Calculated properties

GFN1-xTB (tight binding) predicts that tetragonal ZrSi5N8 (I-4) has a shear modulus (VRH average) of 59.37 GPa, a Young's modulus E in the Hill approximation of 161.6 GPa, a stiffness matrix element C11 of 249.4 GPa, a stiffness matrix element C12 of 183.8 GPa and a stiffness matrix element C13 of 160.8 GPa. r2SCAN meta-GGA gives tetragonal WAg4O4 (I4/mmm) (remark: doubtful: it includes the strain energy of another functional's geometry) a formation energy of -0.76 eV atom⁻¹. DFT (PBE) gives orthorhombic NiCoMn2 (Pmmm) ((001) biaxial strain, ε = +2%) a DOS near E_F (about ±0.4 eV) of 1.286 states/eV per atom and a largest local magnetic moment (spin contribution) of 2.269 Bohr magnetons. DFT (PBEsol) gives tetragonal Al9Nb3Ti4 (P4/mmm) ((001) biaxial strain, ε = -3%) (remark: doubtful) an E(ε) − E(0) of 22.04 meV atom⁻¹. DFT (PBE) predicts that monoclinic Co2FeMn (P2/m) (uniaxially strained by +2% along [100]) has a longest Fe bond length in the first coordination shell of 2.525 angstrom and an average strain perpendicular to the loading direction of -0.444 %. mBJ gives Mg3AlGaO6 (R3m) a hole effective mass (harmonic mean over directions) of 6.475 m₀. DFT (PBE) gives Ni3Sn (Fm-3m) a mean atomic volume of 13.1 Å3/atom. Experiment gives it a volume of 13.37 Å³/atom (diffraction). DFT (PBE) gives tetragonal HfGeO4 (P-421m) a theoretical energy band gap of 2.13 eV. GFN1-xTB (tight binding) gives trigonal SiSn (P-3m1) (remark: without LO-TO splitting) an ω_max(Γ) of 411 cm⁻¹. PBE+D3(BJ) predicts that monoclinic CdSnS2 (Cm) (remark: without LO-TO splitting) has an ω_max(Γ) of 276 cm⁻¹. r2SCAN meta-GGA gives tetragonal MoWO6 (P4cc) ((001) biaxial strain, ε = -1.5%) (remark: doubtful) an electron band mass of 0.30 m₀. DFT (PBE) predicts that monoclinic Sn2Ge3SiN8 (C2) has a cell parameter a of 9.988 angstrom, a lattice parameter b of 6.957 angstrom, a lattice parameter c of 7.057 angstrom, a ρ of 5.673 g/cc, an average nearest-neighbour interatomic distance of 1.852 angstrom and a cell angle beta (conventional cell) of 134.7 deg.